Simulation summary

compound; symmetry; case; lab value; method; remark; average volume per atom [Å³ per atom]
orthorhombic Pd₂B; No. 58; +1% uniaxial strain parallel to [001]; unstrained Pd2B (Pnnm): volume 12.47 Å³/atom (diffraction); HSEsol; -; 12.3
LaPtSb; F-43m; -; -; PET-OMat-S (machine-learned potential); -; 26.9
β-Ga2O3; C2/m; -1.5% biaxial strain in the (001) plane; unstrained Ga2O3 (C2/m): volume 10.44 Å³/atom (273 K, diffraction); r²SCAN; -; 10.4
tetragonal CsRbK₂OI₂; No. 107; -; -; PBEsol; -; 37.6
orthorhombic ZrNb₂C₂; No. 71; -; -; SOGGA; -; 13.7
In3AlSe6; R3; -; -; HSE12s+SOC; -; 24.1
tetragonal Li₂ClBr; No. 115; -; -; HSE06; -; 22.8
trigonal LaAl₂Si₂; No. 164; -; -; LDA; -; 20.8
monoclinic Ca₅As₈; No. 12; -; -; PET-OMAD-S+D3(BJ) (machine-learned potential); -; 23.4
tetragonal GaVO₄; No. 82; P = 6 GPa; -; PET-MAD-S 1.6 (machine-learned potential); -; 12.8
tetragonal MgTa₂O₆; No. 136; -; volume 11.38 Å³/atom (diffraction); r²SCAN; -; 11.4
monoclinic Si₇C; No. 8; -; -; HSE06; -; 17.3
orthorhombic Sr₂IrPtN₂; No. 47; -; -; HSE06; -; 18.6
tetragonal GaAlPSb; No. 115; P = 3 GPa; -; PBEsol; -; 23.3
cubic V₃W₅; No. 229; -; -; OFR2; -; 14.7
Ag2InAlSe4; I-4; -; -; r²SCAN; -; 26.3
orthorhombic Ba₄SiGeO₈; No. 31; -; -; MS1; -; 16.7
trigonal BaLaAu₂As₂; No. 164; -; -; r²SCAN; -; 25.8
trigonal In₃PAs₂; No. 156; -; -; r²SCAN; -; 27.6
rhombohedral SrCaBr₂; No. 166; +3% uniaxial strain parallel to [11̄00]; -; BLYP; -; 42.2
orthorhombic Mg₂CdO₃; No. 71; -; -; r²SCAN; -; 12.2
hexagonal Mg₃CdB₈; No. 191; -; -; r²SCAN; -; 9.9
orthorhombic SnPbSi₂O₈; No. 65; -; -; SCAN; -; 10.3
rhombohedral MnPtBr₆; No. 148; -; -; HSE06; not the ground state; 26.9